First-principles data

Task: estimate the GGA-PBEsol result for YP (Fm-3m, cubic) (on the lattice of ErP) (remark: without LO-TO splitting).
Answer: ω_max(Γ) 275 1/cm

Task: estimate the GGA-PBEsol result for Ba₂Ge (Pnma, orthorhombic) (-1% uniaxial strain along [100]).
Answer: computed energy band gap 0.00 eV

Q: What does r2SCAN meta-GGA give for ordered Sn₀.₂₅Si₀.₇₅C (P-43m, cubic) (-3.6% uniaxial strain along [111], other dimensions held) (remark: without LO-TO splitting)?
A: The ω_max(Γ) is 842 1/cm.

Q: What does DFT-LDA give for VPtSi (F-43m) (remark: doubtful: it includes the strain energy of another functional's geometry)?
A: The E_form is -0.45 eV per atom.

Q: What does GLLB-SC give for beta-quartz SiO₂ (-0.8% biaxial strain in the (10-10) plane) (remark: doubtful)?
A: The hole effective mass (harmonic mean over directions) is 3.120 mₑ.

Task: estimate the r2SCAN+rVV10 result for MnFe₆Pt (P4/mmm, tetragonal) (+1% uniaxial strain along [110]).
Answer: net magnetic moment μ 2.52 μB/atom

Q: What does GGA-PBE give for Al₂AsBi (P-4m2, tetragonal)?
A: The minimum optical phonon frequency ω_min at the Γ point (imaginary modes negative) is 54.24 1/cm.

Task: estimate the HSE06 hybrid DFT result for In₄SbN₃ (P-43m, cubic).
Answer: computed energy band gap 0.00 eV

Q: What does HSE06@PBE give for zincblende GaN?
A: The computed lowest direct band-gap energy E_dir is 2.736 eV.
When it is measured, the band gap is 3.28 eV (zincblende, 0 K).

Task: estimate the GGA-PBE result for zincblende InSb.
Answer: average volume per atom 36.2 Å^3/atom
Measurements on it find a volume of 34.12 Å³/atom (diffraction).

Q: What does MACE-MPA-0 (machine-learned potential) give for CdPbSn (Fmmm, orthorhombic)?
A: The E_form is 0.05 eV per atom.

Q: What does GGA-PBEsol give for Al₃As₂Sb (I-4m2, tetragonal) (remark: doubtful)?
A: The direction-averaged optical dielectric constant is 10.64 and the directionally averaged long-wavelength refractive index is 3.262.